First-principles data

We ran PBEsol+DMFT on niobium diphosphide (NbP2) in C2/m, No. 12 (+2.4% uniaxial strain along [010]) and found that its calculated band gap Eg is 0.00 eV. When silver orthothiophosphate (Ag3PS4) in Pmn21, No. 31 (+1% biaxial strain in the (100) plane, other dimensions held) is calculated with HSE06 hybrid DFT, the calculated band gap Eg is 2.20 eV. In experiments on unstrained Ag3PS4 (Pmn21), the band gap is 2.43 eV (powder, diffuse reflectance). When CdHgZn2S4 in P3m1, No. 156 is calculated with HSE06 hybrid DFT, the calculated band gap Eg is 1.75 eV. We ran DFT-LDA on CsPS3 in Immm, No. 71 and found that its calculated band gap Eg is 1.56 eV. We ran GW (G0W0@r2SCAN) on YSeO3F in P21/m, No. 11 and found that its calculated band gap Eg is 6.63 eV. We ran LC-ωPBE on ScTl2InCl6 in R3 (+3% uniaxial strain along [1-100], other dimensions held) and found that its calculated band gap Eg is 8.68 eV. We ran mBEEF on Ag2Zn2In2TeSe5 in P1, No. 1 and found that its calculated band gap Eg is 0.49 eV. We ran DD-RSH-CAM+SOC on SrBi2O6 in P-31m, No. 162 (+1.5% biaxial strain in the (10-10) plane) and found that its calculated band gap Eg is 4.20 eV. Measurements on unstrained SrBi2O6 (PbSb2O6 type, P-31m) find a band gap of 1.93 eV. When SrCaAuSb in I-4m2, No. 119 is calculated with HSE06 hybrid DFT, the calculated band gap Eg is 0.69 eV. When Mg2HfRh4In in P4/mmm, No. 123 is calculated with SCAN+rVV10, the calculated band gap Eg is 0.00 eV. We ran HSE06 hybrid DFT on cadmium monosulfide (CdS) in R3m, No. 160 (+2.25% biaxial strain in the (0001) plane, other dimensions held) and found that its calculated band gap Eg is 2.03 eV. In experiments on unstrained CdS (wurtzite, P63mc), the band gap is 2.5 eV. When Cs2KZrOH5 in I4mm, No. 107 (+1% uniaxial strain along [100], other dimensions held) is calculated with HSE06 hybrid DFT, the calculated band gap Eg is 3.09 eV.